How well do first-principles methods describe RbPO2F2 (Pnma)?

Volume: expt.: 17.12 Å³/atom (diffraction) | calculated: DFT (PBEsol) 17.43 Å³/atom; DFT (r2SCAN) 16.76 Å³/atom